Calculated properties

| formula | symmetry | system | theory | volume [Å^3/atom] | lab value |
|---|---|---|---|---|---|
| CsRh₃Pb₅ | P6/mmm, no. 191 | - | DFT (PBE) | 31.1 | - |
| Sr₂TiGeO₆ | Fm3̄m, no. 225 | - | DFT (PBEsol) | 11.4 | - |
| ZrNF | P2₁/c, no. 14 | - | r2SCAN meta-GGA | 12.7 | - |
| TmAgS₂ | I4₁md, no. 109 | - | r2SCAN meta-GGA | 21.3 | - |
| KNbO₂ | P6₃/mmc, no. 194 | - | r2SCAN meta-GGA | 12.6 | - |
| LuSeI | Pmmn | - | vdW-DF3-opt2 | 32.9 | - |
| LiIrS2 | P-3m1 | - | r2SCAN+rVV10 | 15.7 | - |
| RbLaO2 | P63/mmc | - | r2SCAN meta-GGA | 19.8 | RbLaO2 (R-3m): volume = 19.82 Å³/atom (diffraction) |
| Li₃Ca₃Zn₂P₂ | R3m, no. 160 | - | DFT (PBE) | 20.4 | - |
| Cu₂ZnGeO₄ | Pc, no. 7 | - | HSE06+D3 | 11.7 | - |
| YNi2Cu3 | P6/mmm | - | r2SCAN meta-GGA | 13.9 | - |
| Mg2PoTe | P3m1 | - | r2SCAN+rVV10 | 34.9 | - |
| Rb₄SiO₄ | P4₂/nmc, no. 137 | - | r2SCAN meta-GGA | 19.3 | - |
| SrMgHfO₄ | Pmc2₁, no. 26 | - | r2SCAN meta-GGA | 12.3 | - |
| ScGaO₂ | R3m, no. 160 | - | HSE06+D3 | 13.6 | - |
| Lu₂NiPdAl₄ | Amm2, no. 38 | spin polarisation off | r2SCAN meta-GGA | 17.5 | - |